| compound | symmetry | case | theory | remark | result | lab value |
|---|---|---|---|---|---|---|
| CsHgSb | P63/mmc | - | PET-MAD-S 1.6+D3(BJ) (machine-learned potential) | - | ΔHf -0.47 eV/atom | - |
| orthorhombic aluminum tantalate | Cmmm | - | DFT-PBEsol | without LO-TO splitting | highest Γ-point phonon frequency 841 cm⁻¹ | - |
| BiTaC2 | R3m | - | PBE+D3(BJ) | doubtful | electron effective mass m* 0.52 m_0 | - |
| monoclinic ordered Sn0.25Si0.75O2 | C2 | pressurized to 10 GPa | DFT-PBE | - | longest O bond length in the first coordination shell 1.644 Å; volume change -28.60 % | - |
| anatase titanium dioxide | I41/amd | - | PBE0 | - | theoretical E_gap 4.42 eV | band gap 3.2 eV (anatase) |
| rhombohedral KScSTe | R3m | [11-20] axis strained uniaxially by -0.75% | DFT-PBE | - | theoretical E_gap 0.70 eV | - |
| cubic lead selenide | Fm-3m | with the lattice vectors of PbS | PET-MAD-S 1.6 (machine-learned potential) | - | longitudinal acoustic velocity (polycrystalline average) 3.506 km/s; transverse elastic wave velocity in the polycrystal 1.744 km/s; ΘD (elastic) 194.8 K | unstrained PbSe (Fm-3m): longitudinal speed of sound 3200 m/s (300 K, ultrasonic pulse-echo), Debye temperature 138 K (200 K, calorimetric); unstrained PbSe (NaCl type, Fm-3m): transverse speed of sound 1760 m/s |
| cubic ordered Si0.5Sn0.5 | Fm-3m | - | DFT-PBE | - | electronic DOS g(EF) 0.547 states/eV per atom; ⟨vF⟩ 12.71 10⁵ m/s | - |
| orthorhombic ordered Ga0.5Al0.5N | Pmc21 | - | DFT-PBE | - | a-axis lattice constant 3.173 Å; b-axis length 5.487 Å; unit cell dimension c 5.142 Å; density 4.626 g/cm³; average nearest-neighbor distance ⟨dNN⟩ 1.918 Å; minimum pair distance r_min around Ga sites 1.964 Å | - |
| monoclinic In3Ga2AlN6 | Cm | - | PET-MAD-S 1.6 (machine-learned potential) | - | mean atomic volume 13.2 Å³ per atom | - |
| rhombohedral CsLaTe2 | R-3m | - | DFT (LDA) | - | theoretical E_gap 1.33 eV | - |
| rhombohedral NiRu | R-3m | +1.2% (0001) biaxial strain | CHGNet 0.3.0 (machine-learned potential) | - | mean atomic volume 12.8 Å³ per atom | - |